At the AM05 level, tetragonal CoRhAl₂ (space group P4/mmm, #123) shows an electronic density of states near the Fermi level (within about 0.2 eV) of 0.392 states/eV per atom, an average Fermi velocity of 3.330 10⁵ m/s, a spin polarization near the Fermi level of 16.12 % and a maximum local spin moment of 0.226 μ_B.
According to PBE, monoclinic Hf₄CN₃ (space group C2/m, #12) ((001)-plane biaxial strain: -3%) has an electronic density of states near the Fermi level (within about 0.2 eV) of 0.243 states/eV per atom and a half-trace of the in-plane stress tensor (compression negative) of -18.74 GPa.
According to PBE, cubic MoAg₆ (space group Fm3̄m, #225) (-0.5% axial strain in the [111] direction) has an electronic density of states near the Fermi level (within about 0.2 eV) of 0.463 states/eV per atom, a spin polarization near the Fermi level of -3.77 % and a maximum local spin moment of 3.072 μ_B.
According to r2SCAN, orthorhombic HfGeSi (space group Fdd2, #43) (constrained to the TiGeSi lattice) has an electronic density of states near the Fermi level (within about 0.2 eV) of 0.257 states/eV per atom.
At the PBE level, orthorhombic LuHfNbAl (space group Pmm2, #25) shows an electronic density of states near the Fermi level (within about 0.2 eV) of 1.284 states/eV per atom and an average Fermi velocity of 2.556 10⁵ m/s.
According to PBEsol, Ti2CH (space group R-3m) has an electronic density of states near the Fermi level (within about 0.2 eV) of 0.559 states/eV per atom and an average Fermi velocity of 3.380 10⁵ m/s.
At the PW91 level, cubic YSn₃ (space group Fm3̄m, #225) shows an electronic density of states near the Fermi level (within about 0.2 eV) of 0.734 states/eV per atom and an average Fermi velocity of 6.045 10⁵ m/s.
At the PBEsol level, tetragonal Pb₂BiVO₆ (space group P4/mmm, #123) (at 2 GPa) (remark: not the ground state; doubtful) shows an electronic density of states near the Fermi level (within about 0.2 eV) of 0.218 states/eV per atom and a spin polarization near the Fermi level of 74.00 %.
According to LDA, a free-standing 2D crystal of Mo₃SnTe₈ (biaxial strain ε∥ = +2.4%) has an electronic density of states near the Fermi level (within about 0.2 eV) of 0.489 states/eV per atom.
At the PW91 level, hexagonal tungsten mononitride (space group P6₃mc, #186) ((101̄0)-plane biaxial strain: +2.4%) shows an electronic density of states near the Fermi level (within about 0.2 eV) of 0.632 states/eV per atom and an average Fermi velocity of 4.179 10⁵ m/s.
According to PBEsol, tetragonal Mg₂YPO₂ (space group I4/mmm, #139) has an electronic density of states near the Fermi level (within about 0.2 eV) of 0.019 states/eV per atom.
At the LDA level, tetragonal HfRuWN₃ (space group I4mm, #107) shows an electronic density of states near the Fermi level (within about 0.2 eV) of 0.531 states/eV per atom.
At the TPSS level, Hf3ZrN4 (space group C2/m) shows an electronic density of states near the Fermi level (within about 0.2 eV) of 0.309 states/eV per atom.
At the PBE level, Zr2VRu3Si3 (space group Amm2) (+2.4% biaxial strain in the (001) plane, other dimensions held) shows an electronic density of states near the Fermi level (within about 0.2 eV) of 0.670 states/eV per atom, a spin polarization near the Fermi level of 26.54 %, a maximum local spin moment of 1.074 μ_B, an elastic strain energy of 22.79 meV per atom and a half-trace of the in-plane stress tensor (compression negative) of 9.394 GPa.
Experiment gives SrRuO3 (Pnma) an ordered moment of 1.4 μB (for Ru, at a low temperature, by neutron diffraction, on a powder). According to WC, SrRuO3 (space group I4/mcm) (+3.6% uniaxial strain along [100], other dimensions held) has an electronic density of states near the Fermi level (within about 0.2 eV) of 0.559 states/eV per atom, a spin polarization near the Fermi level of -21.46 % and a maximum local spin moment of 1.081 μ_B.
According to r2SCAN, tetragonal Sb₂AlAs₃ (space group I4̄m2, #119) (constrained to the In₂AlAs₃ lattice) has an electronic density of states near the Fermi level (within about 0.2 eV) of 0.388 states/eV per atom.